crystal  symmetry  lab value  theory  remark  result
AgHg2AlS4  Pmn21  -  HSE06  -  computed direct band gap 1.67 eV; computed band gap in the presence of spin-orbit coupling 1.66 eV; density 5.83 g/cm^3; decomposition energy (negative if stable) 4 meV/atom
wurtzite-stannite Cu₂ZnSnS₄  -  -  HSE06  -  computed direct band gap 1.22 eV; computed band gap in the presence of spin-orbit coupling 1.22 eV
V2O3(OH)2  C2/m  -  r²SCAN+U+rVV10  -  computed direct band gap 1.06 eV
Hg4TeS3  Pmn21  -  HSE06  -  computed direct band gap 0.24 eV; computed band gap in the presence of spin-orbit coupling 0.16 eV
monoclinic Ga4 S9 Sb2  P2₁/m  -  r²SCAN+rVV10  -  computed direct band gap 1.35 eV
tetragonal Hg1 Mg2 S4 Zn1  I-42m  -  HSE06  -  computed direct band gap 2.79 eV; computed band gap in the presence of spin-orbit coupling 2.77 eV
tetragonal Be1 Hg1 S2  I-42d  -  HSE06+D3  -  computed direct band gap 2.65 eV; computed band gap in the presence of spin-orbit coupling 2.64 eV; density 6.19 g/cm^3; decomposition energy (negative if stable) 27 meV/atom
orthorhombic Cd3 Se4 Te1 Zn2  Imm2  -  HSE06  -  computed direct band gap 1.28 eV; computed band gap in the presence of spin-orbit coupling 1.20 eV
orthorhombic Dy1 Fe1 O3  Pnma  Dy1 Fe1 O3 (Pnma): band gap = 2.1 eV (nanostructure)  r²SCANh  4f levels left out  computed direct band gap 3.06 eV; computed band gap in the presence of spin-orbit coupling 3.05 eV
orthorhombic Bi4 O4 Se3  Amm2  -  HSE06  -  computed direct band gap 1.59 eV
orthorhombic Ge2 S1 Te2  Fdd2  -  HSE06  -  computed direct band gap 2.27 eV
monoclinic C₄H₆O₅N₆  P2₁  -  HSE06  -  computed direct band gap 3.35 eV
hexagonal Rb1 Te2 Y1  P6₃/mmc  -  HSE06  -  computed direct band gap 2.92 eV; computed band gap in the presence of spin-orbit coupling 1.72 eV
tetragonal ordered ZnTe₀.₅Se₀.₅  I-42d  ZnTe0.5Se0.5 (alloy, F-43m): band gap = 2.12 eV  HSE06+D3  -  computed direct band gap 2.37 eV; computed band gap in the presence of spin-orbit coupling 2.16 eV; density 5.66 g/cm^3; decomposition energy (negative if stable) 13 meV/atom
hexagonal O9 Sb2 Si3  P6₃/m  -  HSE06  -  computed direct band gap 5.89 eV; computed band gap in the presence of spin-orbit coupling 5.64 eV; density 3.93 g/cm^3; decomposition energy (negative if stable) 8 meV/atom
triclinic C2 Cl9 Sc5  P-1  -  HSE06  -  computed direct band gap 2.32 eV
tetragonal Mg4 S1 Se2 Te1  P-4m2  -  HSE06  -  computed direct band gap 3.02 eV; density 3.19 g/cm^3; decomposition energy (negative if stable) 31 meV/atom
monoclinic Bi1 O4 Sc1  P2/c  -  HSE06  -  computed direct band gap 2.61 eV
monoclinic Bi1 Br6 Dy1  C2  -  HSE06  4f levels left out  computed direct band gap 4.43 eV
tetragonal Nd1 Rb1 Te4  P4/nbm  -  HSE06  4f levels left out  computed direct band gap 1.57 eV; computed band gap in the presence of spin-orbit coupling 0.74 eV
La3AlTe6  Cmc21  -  HSE06  -  computed direct band gap 1.92 eV; computed band gap in the presence of spin-orbit coupling 1.61 eV; density 5.56 g/cm^3; decomposition energy (negative if stable) 19 meV/atom
monoclinic Br16 Ca5 Pb2 Sr1  Cm  -  HSEsol  -  computed direct band gap 4.93 eV; density 3.84 g/cm^3; decomposition energy (negative if stable) 15 meV/atom
trigonal In2 Mg2 Te5  P-3m1  -  HSE06  -  computed direct band gap 1.11 eV; computed band gap in the presence of spin-orbit coupling 0.83 eV
monoclinic Lu₂O₃  C2/m  Lu2O3 (Ia-3): band gap = 5.5 eV  HSE06  -  computed direct band gap 5.74 eV
Rb2AgNbSe4  Fddd  -  HSE06  -  computed direct band gap 2.65 eV
monoclinic Cu2 Mg1 Se1 Si1 Te3  Cm  -  HSE06  -  computed direct band gap 1.64 eV
Cd3BeTe4  P-43m  -  HSE06  -  computed direct band gap 2.10 eV
InNbO4  P2/c  -  HSE06  -  computed direct band gap 5.02 eV; computed band gap in the presence of spin-orbit coupling 4.86 eV; density 6.26 g/cm^3; decomposition energy (negative if stable) -42 meV/atom
monoclinic Cd3 S1 Se2  Cc  -  HSE06  -  computed direct band gap 1.69 eV
alpha-CdSO₄  Pmn2₁  -  HSE06  -  computed direct band gap 5.70 eV
rhombohedral Ag1 Te2 Y1  R-3m  -  HSE06  -  computed direct band gap 2.47 eV
NaNdTiO4  P4/nmm  -  HSE06  4f levels left out  computed direct band gap 4.35 eV; computed band gap in the presence of spin-orbit coupling 4.29 eV